- β-tin-type InSb in I-4m2: MACE-MPA-0 (machine-learned potential) volume per atom 28.2 Å³/atom [observed: InSb (F-43m): volume 33.98 Å³/atom (diffraction)]